When GeSi13 [R3m] (under biaxial strain of +2% in the (0001) plane, other dimensions fixed) is calculated with PBE, the directional harmonic mean hole mass ⟨1/m_h*⟩⁻¹ is 0.213 m0, the E(ε) − E(0) is 11.03 meV atom⁻¹ and the average in-plane stress (tensile positive) is 4.106 GPa.

We ran r2SCAN on Ge2MgSb4Sn [Cm] ([010] axis strained uniaxially by -1.5%) and found that its distance from Mg to its farthest first-shell neighbor is 3.448 angstrom and its average Poisson strain is 0.214 %.

When the lead germanide PbGe7 [P3m1] is calculated with MACE-MPA-0 (machine-learned potential), the volume is 25.5 Å^3/atom.

When TaWSe2Te2 [P3m1] is calculated with PBE+D3(BJ), the near-Fermi-level density of states (DOS, window half-width ≈ 0.2 eV) is 0.544 states/eV per atom.

We ran LDA on AlB2N3 [Cm] (+1.2% biaxial strain parallel to (001)) and found that its m_e* is 2.18 m0.

When the molybdenum cobalt boride MoCo2B4 [Immm] (-1.5% biaxial strain parallel to (010)) is calculated with AM05, the volume is 7.8 Å^3/atom. Experiment gives unstrained MoCo2B4 (Immm) a volume of 8.34 Å³/atom (diffraction).

We ran SevenNet-l3i5 (machine-learned potential) on C4MoSi2W [P3m1] (P3m1-ordered, unlike-pair fraction 30%) and found that its volume is 11.6 Å^3/atom.

We ran PET-OMat-S (machine-learned potential) on the Ti-Ga compound Ti2Ga [P6_3/mmc] (remark: without LO-TO splitting) and found that its highest Γ-point phonon frequency is 288 1/cm.